| Formula | Space group | Method | Theoretical VBM–CBM gap [eV] | measured |
|---|---|---|---|---|
| Al3LuC3 | P6_3/mmc, No. 194 | HSE06 | 0.70 | - |
| Cu2GeTeS2 | Cc, No. 9 | HSE06 | 1.38 | - |
| ScBi7K16Cl40 | Cm, No. 8 | HSEsol | 4.42 | - |
| MgMoO4 | P-1 | DD-r2SCANH with spin-orbit coupling | 4.79 | MgMoO4 (C2/m): optical gap 4.97 eV (the energy at which the edge's Urbach tails converge, from 100 to 500 K, by optical absorption, on a single crystal) |
| Cu2CsSe3 | C2/m, No. 12 | HSE06 | 0.53 | - |
| Ge4SeS3 | P-1, No. 2 | r2SCAN+rVV10 | 1.24 | - |
| La3Ni2Ga3 | C2/m | r²SCAN | 0.00 | - |
| In2CuSe3Br | Cm, No. 8 | HSE06 | 1.23 | - |